Crystal & Symmetry & System & experiment & Theory & Remark & Result \\
\hline
CuNi & Pmmn, #59 & +1.5% biaxial strain in the (001) plane, other dimensions held & - & PBEsol & - & electronic density of states near the Fermi level (within about 0.2 eV) 0.994 states/eV per atom; Fermi-surface average of v$_F$ 2.305 10⁵ m/s; spin polarisation of the electronic states near the Fermi level -47.84 %; maximum local spin moment 0.324 μB; energy relative to the unstrained structure 5.851 meV atom⁻¹; average in-plane stress (tensile positive) 6.159 GPa \\
PtNiSi & F-43m & -1.5% biaxial strain in the (110) plane & - & PBE & - & electronic density of states near the Fermi level (within about 0.2 eV) 0.487 states/eV per atom; Fermi-surface average of v$_F$ 5.774 10⁵ m/s \\
CaCu$_3$Zn$_2$ & Cmmm, #65 & -3% biaxial strain in the (010) plane, other dimensions held & - & PBE & - & electronic density of states near the Fermi level (within about 0.2 eV) 0.436 states/eV per atom \\
CoPt & R$\bar{3}$m, #166 & at 4 GPa & CoPt (P4/mmm) at ambient pressure: ordered moment 1.7 μB (powder, for Co, neutron diffraction) & PBEsol & - & electronic density of states near the Fermi level (within about 0.2 eV) 0.980 states/eV per atom; Fermi-surface average of v$_F$ 4.181 10⁵ m/s; spin polarisation of the electronic states near the Fermi level -64.18 %; maximum local spin moment 1.915 μB; enthalpy with the P$\bar{6}$m2 phase taken as zero -1.41 meV atom⁻¹ \\
BaSrRu2O6 & Amm2 & - & - & PBEsol & - & electronic density of states near the Fermi level (within about 0.2 eV) 0.656 states/eV per atom; maximum local spin moment 0.000 μB \\
CN$_2$Zr$_3$ & I4/mmm, #139 & - & - & r²SCAN+rVV10 & - & electronic density of states near the Fermi level (within about 0.2 eV) 0.256 states/eV per atom \\
Nb3Ta3PtAl & R3 & - & - & r2SCAN & - & electronic density of states near the Fermi level (within about 0.2 eV) 1.215 states/eV per atom \\
Fe$_3$Mn & P2/m, #10 & - & - & MS2 & - & electronic density of states near the Fermi level (within about 0.2 eV) 0.684 states/eV per atom; Fermi-surface average of v$_F$ 4.073 10⁵ m/s; spin polarisation of the electronic states near the Fermi level 27.11 %; maximum local spin moment 2.160 μB \\
B1 SZn & - & - & - & LDA & - & electronic density of states near the Fermi level (within about 0.2 eV) 0.280 states/eV per atom; Fermi-surface average of v$_F$ 3.688 10⁵ m/s \\
Ge$_7$Pb & P3m1, #156 & +2.4% uniaxial strain along [1-100] & - & GFN1-xTB (tight binding) & - & electronic density of states near the Fermi level (within about 0.2 eV) 0.115 states/eV per atom; energy relative to the unstrained structure 2.633 meV atom⁻¹; tension-positive uniaxial stress 1.436 GPa \\
CaHfAsBr & Pmm2 & - & - & PBEsol & - & electronic density of states near the Fermi level (within about 0.2 eV) 0.632 states/eV per atom; Fermi-surface average of v$_F$ 5.581 10⁵ m/s \\
CoFe & Cm & - & CoFe (Pm-3m): ordered moment 2.9 μB (for Fe, ordered alloy, neutron diffraction and magnetometer) & LDA & - & electronic density of states near the Fermi level (within about 0.2 eV) 0.768 states/eV per atom; spin polarisation of the electronic states near the Fermi level -63.53 %; maximum local spin moment 2.715 μB \\
SnTa$_2$Zn & Pmmm, #47 & - & - & PBE & - & electronic density of states near the Fermi level (within about 0.2 eV) 0.540 states/eV per atom \\
HfMo3N4 & C2/m & +1.2% uniaxial strain along [100] & - & PBEsol & - & electronic density of states near the Fermi level (within about 0.2 eV) 0.391 states/eV per atom; energy relative to the unstrained structure 2.879 meV atom⁻¹; tension-positive uniaxial stress 7.285 GPa \\
AsBiGa$_3$P & Imm2, #44 & on the lattice of In3PAsBi & - & PBE & doubtful & electronic density of states near the Fermi level (within about 0.2 eV) 0.105 states/eV per atom \\
CHfNTi & R3m, #160 & - & - & PBE & - & electronic density of states near the Fermi level (within about 0.2 eV) 0.295 states/eV per atom; Fermi-surface average of v$_F$ 6.634 10⁵ m/s \\
ZrTi3N4 & Cmmm & - & - & PBE & - & electronic density of states near the Fermi level (within about 0.2 eV) 0.443 states/eV per atom \\
Co$_2$FeMnNi$_4$ & Pmm2, #25 & - & - & r2SCAN & - & electronic density of states near the Fermi level (within about 0.2 eV) 0.606 states/eV per atom; spin polarisation of the electronic states near the Fermi level -53.48 %; maximum local spin moment 3.417 μB \\
MoNTi & I$\bar{4}$m2, #119 & +1.6% biaxial strain in the (001) plane, other dimensions held & - & r2SCAN & - & electronic density of states near the Fermi level (within about 0.2 eV) 0.530 states/eV per atom; energy relative to the unstrained structure 11.04 meV atom⁻¹; average in-plane stress (tensile positive) 8.945 GPa \\
HfN & P63/mmc & - & - & r2SCAN & - & electronic density of states near the Fermi level (within about 0.2 eV) 0.308 states/eV per atom \\
CGe$_8$Si & Imm2, #44 & - & - & PBE & - & electronic density of states near the Fermi level (within about 0.2 eV) 0.105 states/eV per atom \\
CoGe$_2$Ni$_3$Si$_2$ & Pm, #6 & +4.5% shear strain between [001] and [010] & - & PBEsol & - & electronic density of states near the Fermi level (within about 0.2 eV) 0.293 states/eV per atom; energy relative to the unstrained structure 8.442 meV atom⁻¹; shear stress 4.837 GPa \\
CdO$_4$Sn$_3$ & Pmm2, #25 & - & - & r²SCAN+D3(BJ) & doubtful & electronic density of states near the Fermi level (within about 0.2 eV) 0.044 states/eV per atom \\
Mg & C2/m, #12 & - & - & revPBE & doubtful & electronic density of states near the Fermi level (within about 0.2 eV) 0.444 states/eV per atom; Fermi-surface average of v$_F$ 8.854 10⁵ m/s \\
CSi$_7$ & Pm, #6 & -3% uniaxial strain along [100] & - & PBEsol & - & electronic density of states near the Fermi level (within about 0.2 eV) 0.090 states/eV per atom \\
AsGa$_3$N$_2$ & P3m1, #156 & - & - & PBEsol & - & electronic density of states near the Fermi level (within about 0.2 eV) 0.138 states/eV per atom \\
CoGeIr & P6$_3$/mmc, #194 & at 12 GPa & - & PBEsol & - & electronic density of states near the Fermi level (within about 0.2 eV) 0.652 states/eV per atom \\
Al$_3$Ta & Cmmm, #65 & on the lattice of TaW3 & - & WC & - & electronic density of states near the Fermi level (within about 0.2 eV) 0.459 states/eV per atom; Fermi-surface average of v$_F$ 6.713 10⁵ m/s \\
CSi & I$\bar{4}$m2, #119 & - & - & PBE+D3(BJ)-ATM & - & electronic density of states near the Fermi level (within about 0.2 eV) 0.214 states/eV per atom \\
SnTe & Cmcm, #63 & -1.5% uniaxial strain along [100] & - & LDA & - & electronic density of states near the Fermi level (within about 0.2 eV) 0.035 states/eV per atom \\
S$_4$WZr & P$\bar{6}$m2, #187 & - & - & PBE+rVV10L & doubtful & electronic density of states near the Fermi level (within about 0.2 eV) 0.187 states/eV per atom \\
Ga-I & - & +2.4% uniaxial strain along [010] & - & r2SCAN & - & electronic density of states near the Fermi level (within about 0.2 eV) 0.179 states/eV per atom \\